First-principles data

β-Ga2Se3 [Cc] by r2SCAN+rVV10 → bulk modulus 38 GPa; vs expt.: bulk modulus 51 GPa (powder, high-pressure X-ray diffraction)
MoZrGe [Pnma, orthorhombic] by r2SCAN → bulk modulus 179 GPa